Simulation summary

Task: estimate the DFT-LDA result for YVO4 in I41/amd.
Answer: calculated bandgap energy 2.8 eV
Experimentally, YVO4 (I41/amd) has a band gap of 3.8 eV (zircon, single crystal, optical absorption and reflectance).

Task: estimate the HSEsol result for AgLiCu2Br4 in I222 (lattice parameters set to KLiCu2Br4 values).
Answer: calculated bandgap energy 2.1 eV

Q: What does BEEF-vdW give for LaOI in P4/nmm?
A: The calculated bandgap energy is 3.2 eV.
Measurements on it find an optical gap of 4.82 eV (powder, diffuse reflectance edge).

Q: What does r2SCAN meta-GGA give for ZnGaAlS2O2 in C2 (-1% biaxial strain in the (001) plane)?
A: The calculated bandgap energy is 1.9 eV.